Computed values

Compound	Symmetry	System	Method	Remark	Result	observed
2H-WS2	P63/mmc	Cl substituting for S, under +3% of biaxial strain in the (0001) plane, 1 in 16	GFN1-xTB (tight binding)	-	calculated largest spacing between adjacent energy levels near the Fermi level 1.149 eV; calculated highest occupied to lowest unoccupied eigenvalue gap 0.000 eV	undoped WS2 (P63/mmc): band gap = 1.35 eV (indirect)
monoclinic Nb3 O10 Ta1	Pm, #6	-	DFT-PBEsol	-	average distance between Ta and its 6 nearest neighbours 1.995 Å; average distance between Nb and its 6 nearest neighbours 2.000 Å	-
phenacite-type germanium nitride(0001) surface	-	thickness t = 4.6 Å	HSE06@PBE	-	calculated bandgap energy 1.45 eV	-
CsI3	Pnma	(001) surface, 15.7 Å film	PBE+D3(BJ)	-	ionization potential 6.07 eV	-
monoclinic B2 Co2 Fe1 Ni1	Cm, #8	-	DFT-PBEsol	-	formation energy per atom -0.30 eV/atom	-
orthorhombic Nb1 W3	Cmmm, #65	-	DFT-PBEsol	-	S-wave velocity of the polycrystalline material 2.797 km/s; θ$_{D}$^el 368.7 K	-
rhombohedral yttrium orthoaluminate (YAlO$_{3}$)	R-3c, #167	(11-20) face, thickness t = 5.3 Å	DFT-PBE	-	electron affinity χ 2.32 eV	-
orthorhombic Mo2 Nb1 O8 V1	Pmmm, #47	-	DFT-PBE	doubtful	average DOS within approximately ±0.4 eV of the Fermi level 0.576 states/eV per atom	-
monoclinic Al1 Si2 Y2	C2/m, #12	point defect As$_{Si}$, 1 of 14 replaced	PET-OMat-S (machine-learned potential)	-	substitutional energy -0.53 eV	-
rocksalt lutetium bismuthide(001) surface	Fm-3m, #225	thickness t = 9.2 Å	DFT-r2SCAN	-	average DOS within approximately ±0.2 eV of the Fermi level 0.095 states/eV per atom	-
monoclinic Pb2 Se3 Sn4 Te3(110) surface	P2/m, #10	thickness t = 7.6 Å	DFT-r2SCAN	-	ionization potential 4.98 eV	-
trigonal Co2 Ni1 Si6	P-3m1, #164	neutral point defect Co$_{Si}$ (next to 4 Co), 36-atom host supercell	vdW-DF-cx	-	average DOS within approximately ±0.4 eV of the Fermi level 0.339 states/eV per atom; spin polarization ratio near the Fermi energy -2.66 %; M$_{tot}$ per cell 0.912 μ_B; largest on-site spin moment 0.696 μ_B	-
rhombohedral C1 S1 Zn3	R32, #155	neutral point defect Va$_{S}$, 30-atom supercell, elemental reference states	DFT-PBE	-	defect formation energy 2.91 eV	-
cubic titanium dioxide (TiO$_{2}$)	Fd-3m, #227	point defect Ge$_{Ti}$, 1 of 8 replaced	DFT-PBEsol	doubtful: it includes the strain energy of another functional's geometry	substitutional energy 4.16 eV	-
stumpflite (PtSb)	-	(11-20) face, thickness t = 6.3 Å	DFT-PBE	-	E$_{vac}$ − E$_{F}$ 4.73 eV	-
monoclinic Mo1 S2 Se2 W1	Cm, #8	two-dimensional structure, thickness 1 layer	DFT (LDA)	-	calculated bandgap energy 1.54 eV	Mo1 S2 Se2 W1 (alloy, P63/mmc): optical gap = 1.74 eV (nanostructure, UV-Vis absorbance)